DFT results

compound & space group & case & functional & remark & result & observed \\
\hline
SrBaRu2O6 & P4/mmm & - & DFT (PBE) & doubtful & density of states within about 0.2 eV of the Fermi level 0.475 states/eV per atom; largest spin moment on one atom 1.178 μB & - \\
MoN$_{2}$Ti & P$\bar{6}$, No. 174 & +1.6% isotropic strain within the (0001) plane & PET-OMat-S (machine-learned potential) & - & energy relative to the unstrained cell 9.391 meV/atom; mean in-plane stress, positive in tension 8.562 GPa & - \\
CIY & - & atomically thin sheet, uniaxially strained by +2.25% along a shortest lattice vector & DFT (PBEsol) & - & transverse strain in the plane -0.367 % & - \\
Sr3Al2Sn2 & Immm & +1.5% biaxial strain in the (001) plane & MACE-MPA-0 (machine-learned potential) & - & energy relative to the unstrained cell 3.215 meV/atom; mean in-plane stress, positive in tension 1.053 GPa & - \\
O$_{4}$SiZr & P2$_{1}$/c, No. 14 & - & DFT (PBEsol) & - & volume 10.0 Å³/atom & O4SiZr (I41/amd): volume = 10.90 Å³/atom (diffraction) \\
NaFeMnO4 & Imma & +1.5% uniaxial strain along [001] & DFT (PBE) & - & lattice constant a 5.910 Å; lattice constant b 6.062 Å; lattice constant c 8.911 Å; density 4.115 g/cm³; mean distance to the nearest neighbour 1.979 Å; shortest distance from Na to its first shell of neighbours 2.156 Å & - \\
Br$_{2}$Pb & P4$_{2}$/mnm, No. 136 & -0.5% isotropic strain within the (001) plane & DFT (PBEsol) & - & strain normal to the (001) plane 0.656 % & - \\
zinc-blende InP & F$\bar{4}$3m, No. 216 & -1% isotropic strain within the (001) plane & GFN1-xTB (tight binding) & - & volume 26.5 Å³/atom & unstrained InP (F-43m): volume = 25.27 Å³/atom (diffraction) \\
HfO$_{3}$Sr & Cmcm, No. 63 & - & WC & doubtful: it includes the strain energy of another functional's geometry & energy relative to the Pnma structure 6.07 meV/atom & - \\
Cd$_{4}$MgSe$_{2}$Te$_{3}$ & I$\bar{4}$m2, No. 119 & - & DFT-LDA & - & hole mass (harmonic mean over directions) 0.171 m_e & - \\
CsCl-type MnV & - & under biaxial strain of -3% in the (001) plane, other dimensions fixed & PET-OMat-S (machine-learned potential) & - & energy relative to the unstrained cell 40.47 meV/atom; mean in-plane stress, positive in tension -19.68 GPa & - \\
Au$_{2}$CoCuPd$_{2}$ & Pm, No. 6 & +2% isotropic strain within the (001) plane & DFT (PBE) & - & volume 15.5 Å³/atom & - \\
inverse perovskite AlNTi$_{3}$ & - & +1.5% isotropic strain within the (001) plane & DFT (PBEsol) & - & energy relative to the unstrained cell 3.082 meV/atom; mean in-plane stress, positive in tension 3.200 GPa & - \\
O$_{4}$PSc & I$\bar{4}$, No. 82 & - & DFT (PBE) & doubtful & mean electron effective mass 5.98 m_e & - \\
Ca3CdO4 & Cmmm & -1.5% uniaxial strain along [100], other dimensions held & PET-OMAD-S (machine-learned potential) & - & energy relative to the unstrained cell 1.903 meV/atom; uniaxial stress, positive in tension -3.087 GPa & - \\
α-ClCs & - & -1.5% isotropic strain within the (001) plane & DFT (PBEsol) & - & static dielectric constant 7.8 & unstrained ClCs (Pm-3m): static permittivity = 7.2 \\
FeB-type YPt & Pnma & - & PET-MAD-S 1.6 (machine-learned potential) & - & volume 22.0 Å³/atom & - \\
GeMgN$_{2}$ & P3m1, No. 156 & -1.5% isotropic strain within the (0001) plane & MACE-MPA-0+D3(BJ) (machine-learned potential) & without LO-TO splitting & highest zone-center phonon frequency 818 cm-1 & - \\
HfSe$_{8}$Si$_{2}$Zr & I$\bar{4}$m2, No. 119 & - & DFT (PBE) & - & hole mass (harmonic mean over directions) 0.898 m_e & - \\
ordered Sn$_{0.2}$Si$_{0.8}$C & R3m, No. 160 & +2.25% [1$\bar{1}$00]/[0001] shear strain & DFT (PBE) & - & hole mass (harmonic mean over directions) 0.612 m_e; energy relative to the unstrained cell 2.278 meV/atom; shear stress 2.804 GPa & - \\
BiNSr$_{3}$ & Pm$\bar{3}$m, No. 221 & - & r2SCAN+SOC & - & bulk modulus 47 GPa & - \\
ordered Se$_{1.5}$S$_{5.5}$As & P$\bar{1}$, No. 2 & +0.8% uniaxial deformation along [001] & PBE+D3(BJ) & - & lattice constant a 7.756 Å; lattice constant b 9.542 Å; lattice constant c 11.16 Å; density 3.402 g/cm³; mean distance to the nearest neighbour 2.195 Å; shortest distance from As to its first shell of neighbours 2.139 Å & - \\
AsI$_{2}$PbY & P$\bar{6}$m2, No. 187 & - & rVV10 & - & density 4.646 g/cm³; mean distance to the nearest neighbour 3.095 Å; lattice constant a 4.645 Å; lattice constant c 11.95 Å; mean distance from the As site to its 3 nearest neighbours 2.682 Å & - \\
ordered TlCl$_{0.5}$Br$_{0.5}$ & Imma, No. 74 & - & DFT (PBEsol) & - & volume 33.3 Å³/atom & - \\
zircon GdO$_{4}$V & - & +2% isotropic strain within the (110) plane & DFT (PBE) & - & volume 14.3 Å³/atom & unstrained GdO4V (I41/amd): volume = 13.63 Å³/atom (diffraction) \\
beta-cristobalite O$_{2}$Si & I$\bar{4}$2d, No. 122 & - & DFT (PBE) & - & formation energy -2.81 eV/atom & O2Si (P3121): formation enthalpy = -910.9 kJ/mol (298 K, Kubaschewski thermochemical tables) \\
S$_{2}$Zr & Pca2$_{1}$, No. 29 & +0.75% uniaxial deformation along [100] & RPBE & - & hole mass (harmonic mean over directions) 0.367 m_e & - \\
Ba2ZrTiO6 & Amm2 & +3.38% shear strain between [010] and [100] & hybrid DFT (HSE06) & - & calculated smallest direct gap 4.533 eV & - \\
Hf$_{3}$NiSi$_{4}$ & Pm, No. 6 & - & revPBE & doubtful: it includes the strain energy of another functional's geometry & formation energy -0.52 eV/atom & - \\
CdSbGaS4 & I-4 & - & DFT (PBEsol) & - & volume 24.5 Å³/atom & - \\
Cd$_{6}$S$_{5}$Se & P3m1, No. 156 & - & WC & doubtful: it includes the strain energy of another functional's geometry & formation energy -0.62 eV/atom & - \\
rock-salt OZn & Fm$\bar{3}$m, No. 225 & - & DFT-LDA & - & volume 9.4 Å³/atom & OZn (P63mc): volume = 11.90 Å³/atom (293 K, diffraction) \\